Computed values

LuNbO$_4$ (lutetium niobate) [#14]
functional: SevenNet-0 (machine-learned potential)
G$_H$: 77.47 GPa
isotropic Young's modulus in the Voigt–Reuss–Hill (VRH) scheme: 202.6 GPa
ν$_{VRH}$: 0.308
longitudinal wave speed c$_L$ in a polycrystal: 6.297 km/s
transverse acoustic velocity v$_T$ in polycrystalline form: 3.318 km/s
Debye temperature (elastic): 469.1 K

Na$_2$LaBiSe$_3$S [#6]
functional: r2SCAN
remark: doubtful
conduction-band effective mass: 0.36 mₑ

YHfP2 [R-3m]
functional: rMS-RPBEl
theoretical electronic band gap: 0.0 eV

InAlN$_2$ [#156], +1.6% uniaxial strain along [1-100], other dimensions held
functional: DD-r²SCANH
theoretical electronic band gap: 2.3 eV
measured: Al0.5In0.5N (alloy, wurtzite, P63mc): optical gap = 2.56 eV (film, sputtered on sapphire, degenerate n-type 10^20-10^21 cm-3, Burstein-Moss shifted)

KCaBiI$_6$ [#149]
functional: MACE-MPA-0 (machine-learned potential)
formation energy from the elements: -1.3 eV per atom

Si$_4$GeSn$_3$ [#25], +1.6% biaxial strain in the (010) plane, other dimensions held
functional: GFN1-xTB (tight binding)
ΔE vs. the undeformed cell: 6.732 meV/atom
mean biaxial stress (tension positive): 2.515 GPa

LaYO$_3$ (lanthanum yttrium oxide) [#74]
functional: SCAN+rVV10
V/N: 15 Å^3/atom

Ba$_3$Ga$_3$Ge$_2$SbO$_{14}$ [#150]
functional: DD-r²SCANH+SOC
theoretical electronic band gap: 6.6 eV

W$_2$B (ditungsten boride) [#140], -1.5% biaxial strain in the (110) plane
functional: MS2
density of states within about 0.2 eV of the Fermi energy: 0.559 states/eV per atom

Cd$_3$Hg$_3$Se$_2$Te$_4$ [#21]
functional: PET-MAD-S 1.6+D3(BJ) (machine-learned potential)
V/N: 33 Å^3/atom

BaSrC$_4$ [#2]
functional: r2SCAN
V/N: 21 Å^3/atom

Hf$_3$C [#71]
functional: r2SCAN
V/N: 18 Å^3/atom

FeAl [Imma], at 6 GPa
functional: AM05
density of states within about 0.2 eV of the Fermi energy: 0.825 states/eV per atom
average electron speed at the Fermi level: 1.741 10⁵ m/s
largest local magnetic moment (spin contribution): 0.000 Bohr magnetons
measured: FeAl (Pm-3m) at ambient pressure: ordered moment = 0 μB (for Fe)

Al4NAs2Sb [I-4], on the lattice of Ga4NAs2Sb
functional: PBEsol
remark: without LO-TO splitting
top zone-centre optical mode: 542 1/cm

NiAg2Zn3 [P4/mmm]
functional: PBEsol
B$_0$: 127 GPa

BaLaCu$_2$Bi$_2$ [#164]
functional: PBEsol
lowest zone-center optical phonon frequency (negative if imaginary): 59.13 1/cm

LiLu2RuO6 [P21/c]
functional: HSE06
formation energy from the elements: -2.5 eV per atom

SnSe (tin selenide) [#186]
functional: HSE06
theoretical direct gap E$_g$,dir: 0.292 eV
measured: SnSe (orthorhombic, Pnma): smallest direct gap = 1.2 eV (300 K)

Ti$_3$Ir$_2$NiInAl$_2$ [#38]
functional: PBEsol
remark: without LO-TO splitting
top zone-centre optical mode: 355 1/cm

VFeRhPt [#47]
functional: r2SCAN
remark: doubtful
density of states within about 0.2 eV of the Fermi energy: 0.503 states/eV per atom
average electron speed at the Fermi level: 3.946 10⁵ m/s
spin polarization near the Fermi level: -75.16 %
largest local magnetic moment (spin contribution): 3.146 Bohr magnetons

Zn$_2$Ge [#225], on the lattice of Zn2Si
functional: PBEsol
remark: without LO-TO splitting
top zone-centre optical mode: 196 1/cm

BaIBr (barium bromoiodide) [#62]
functional: PET-OMAD-S (machine-learned potential)
V/N: 36 Å^3/atom

VTi$_3$Si$_2$Ge$_2$ [#6]
functional: r2SCAN
average nearest-neighbor distance at the 7-coordinate V site: 2.597 Å

ScAlN$_2$ [#115], +2% biaxial strain in the (001) plane
functional: PET-OMat-S+D3(BJ) (machine-learned potential)
ΔE vs. the undeformed cell: 5.367 meV/atom
mean biaxial stress (tension positive): 3.291 GPa